Calculations on alpha-BiB3O6 in C2 with r²SCAN (remark: without LO-TO splitting) yield a maximum zone-center phonon frequency (no LO-TO splitting) of 1460 cm^-1. In the lab, it shows a highest zone-centre phonon of 1484 cm⁻¹ (single crystal, 300 K, polarized infrared reflectivity).
With GGA-PBEsol, we obtain for Be5Zr in P6/mmm a resistivity ρ at 300 K of 31.3 μΩ·cm.
With GGA-PBEsol, we obtain for Ca2SiO4 in Fddd an average volume per atom of 13.0 Å³/atom. As measured, Ca2SiO4 (P21/c) has a volume of 12.32 Å³/atom (diffraction).
With PET-MAD-S 1.6 (machine-learned potential), we obtain for NaCd2GaSe2S2 in Fmm2 an E_f of -0.93 eV atom⁻¹.
With HSE, we obtain for ZrRuRhGa in F-43m ([110], [001] shear strain component = +2.25%) an electronic density of states near the Fermi level (within about 0.2 eV) of 0.037 states/eV per atom, a strain energy per atom of 2.813 meV atom⁻¹ and a σ_shear of 2.619 GPa.
Calculations on CdZn3S2Te2 in R3m with PET-OMat-S (machine-learned potential) yield a polycrystalline shear modulus in the Voigt-Reuss-Hill approximation of 19.62 GPa, a Young's modulus (Voigt–Reuss–Hill average) of 51.63 GPa, an elastic stiffness constant C11 of 73.46 GPa, an elastic stiffness constant C12 of 29.48 GPa, an elastic stiffness constant C13 of 29.42 GPa and an elastic stiffness constant C33 of 100.1 GPa.
With HSE, we obtain for CoAu2In2 in P3m1 (remark: doubtful) an average volume per atom of 19.9 Å³/atom.
With HSE, we obtain for NaAlSiSe4 in I-4 a calculated smallest valence-to-conduction band gap at the same k-point of 3.855 eV.
Calculations on InFeBr6 in P-1 with MS1 yield a largest atomic spin magnetic moment of 3.878 μ_B.
Calculations on Na2Ta2SeS3 in P3m1 with DD-RSH-CAM+SOC yield a calculated E_gap of 0.96 eV.
With r²SCAN, we obtain for TaTiW8 in P-1 (remark: without LO-TO splitting) a maximum zone-center phonon frequency (no LO-TO splitting) of 314 cm^-1.
With GGA-PBEsol, we obtain for HfTaNb2C2 in P3m1 an electronic density of states near the Fermi level (within about 0.2 eV) of 0.680 states/eV per atom, an intraband plasma frequency ωp (isotropic average) of 3.095 eV, a ħω_p,ab of 3.152 eV, an ωp ∥ c of 2.979 eV, a direction-averaged ρλ of 15.71 10⁻¹⁶ Ω m² and a basal-plane resistivity scaling figure of merit (ρ0λ) of 15.45 10⁻¹⁶ Ω m².
Calculations on Na2TlPSe4 in I-42m with GGA-PBEsol yield a CBM effective mass of 0.90 m_0.
Calculations on Ti2GaSb3 in P-4m2 (keeping the Zr2GaSb3 lattice) with r²SCAN yield an electronic density of states near the Fermi level (within about 0.2 eV) of 0.490 states/eV per atom.
With LDA, we obtain for ScPd2Zn2 in P-3m1 an electronic density of states near the Fermi level (within about 0.2 eV) of 0.495 states/eV per atom.
With r²SCAN+D3(BJ)-ATM, we obtain for BaSr2Cd2O5 in C2/m (remark: doubtful: it includes the strain energy of another functional's geometry) an E_f of -2.25 eV atom⁻¹.